Calculated properties

We ran our DFT code (LDA) on Si(111) terminated with 2/3 H and 1/3 SH under +2% strain and found that its grafting energy is -0.157 eV per site and its electron affinity is 4.54 eV.

We ran r²SCAN+rVV10 on Au₂Al in Fm3̄m and found that its density is 12.86 g/cm³, its energy above competing phases is 42 meV/atom, its cohesive energy is 4.06 eV/atom and its states at Fermi level is 0.32 per eV per atom.

We ran r²SCAN on Rb₂Pb(SeO₃)₂ in R3̄m and found that its density is 5.02 g/cm³, its energy above competing phases is -5 meV/atom and its cohesive energy is 3.78 eV/atom.

When LuAuSn in P6̄m2 (non-spin-polarized) is calculated with r²SCAN+rVV10, the volume is 22.2 Å³/atom. As measured, LuAuSn (F-43m) has a volume of 23.58 Å³/atom (diffraction).

We ran GGA-PBE on WIr in P4/mmm and found that its net moment is 0.00 μB/atom.

We ran r²SCAN on Sc₂W₃N₆ in P6₃/mcm and found that its net moment is 0.00 μB/atom.

We ran r²SCAN, against HSE06's band edges on interstitial H in SrCa2Sb2 in Pnma and found that its defect's donor level, below the conduction-band bottom is 1.27 eV, its interstitial hydrogen's acceptor level above the valence-band top is 0.25 eV and its defect's deepest level, from the nearer band edge is 0.25 eV.

We ran GGA-PBE on L12 TiPt₃ in Pm3̄m and found that its density is 17.09 g/cm³, its energy above competing phases is -78 meV/atom, its cohesive energy is 6.33 eV/atom and its states at Fermi level is 0.28 per eV per atom.

When BeGa2I4 in P21 is calculated with r²SCAN+rVV10, the hole mass in the heaviest direction is 2.37 mₑ, the holes' distance to the next band at their edge is 0.30 eV, the electrons' least distance to the next band, among the states near their edge is 0.18 eV, the holes' least distance to the next band, among the states near their edge is 0.14 eV, the distance from the electrons' edge to the other spin's is 0.00 eV and the distance from the holes' edge to the other spin's is 0.00 eV.

When the Yb₃GeO (121) surface in Pnma is calculated with r²SCAN+rVV10, the surface energy is 1.22 J/m2.

We ran HSE on InSbO₄ (indium antimonate) in Cmmm and found that its calculated band gap is 2.56 eV.

When LiNpO₄ in Cmmm is calculated with HSE, the calculated band gap is 2.67 eV.

When HfO2: the (−111) surface of monoclinic HfO2 with 3 O and 2 H added, structure f732fa is calculated with our DFT code (PBEsol), the energy from the start is -1.58 eV.

We ran VASP (PBEsol) on Na-doped (10^20.05 cm⁻³) SnSe alloyed with 10% SnS and grown at 400 °C with an anion share of 0.85 and found that its log10 of the holes per cm³ is 20.06, its acceptor level is 0.00146 eV, its log10 of the compensating charge per cm³ is 13.08, its log10 of the solubility per cm³ is 20.42 and its supersaturation is -0.146 eV.

When Rh₃PbC in Pm3̄m is calculated with r²SCAN, the density is 12.29 g/cm³, the energy above competing phases is 195 meV/atom, the cohesive energy is 5.21 eV/atom and the states at Fermi level is 1.09 per eV per atom.

We ran HSE on PrZn3P3 in P63/mmc (remark: 4f levels left out) and found that its calculated band gap is 0.46 eV.

We ran GGA-PBEsol on orthorhombic NiGe in Pnma and found that its volume is 13.1 Å³/atom. In the lab, it shows a volume of 13.40 Å³/atom (diffraction).

When Ni₃Pb₂As₂ in P3̄m1 is calculated with r²SCAN, the net moment is 0.00 μB/atom.

When Mg₄TeSe₂S in P4̄m2 is calculated with r²SCAN+rVV10, the energy of formation is -1.37 eV/atom.

We ran r²SCAN+rVV10 on TiVS₄ in C2/m (remark: the magnetic order is undecided) and found that its largest atomic moment is 1.07 μB, its magnetisation is 0.11 T, its size of the spin polarisation at Fermi level is 83 % and its lead of parallel spins over the best other order is 2 meV per magnetic atom.

We ran VASP (PBE, half hole) on the H₃CO–Si(O)(O)–Si(O)(O)–NH₂ dimer under +1.5% strain and found that its O 1s shift is 0.90 eV and its Si 2p shift of the left atom is 3.20 eV.

When BaSrSb in I4/mmm is calculated with r²SCAN, the density is 4.67 g/cm³, the energy above competing phases is -11 meV/atom, the cohesive energy is 3.23 eV/atom and the states at Fermi level is 0.22 per eV per atom.

We ran r²SCAN on post-perovskite CaPtO₃ and found that its net moment is 0.00 μB/atom.

We ran r²SCAN on Cs₂CaH₄ in I4/mmm and found that its density is 3.15 g/cm³, its energy above competing phases is -5 meV/atom and its cohesive energy is 2.28 eV/atom.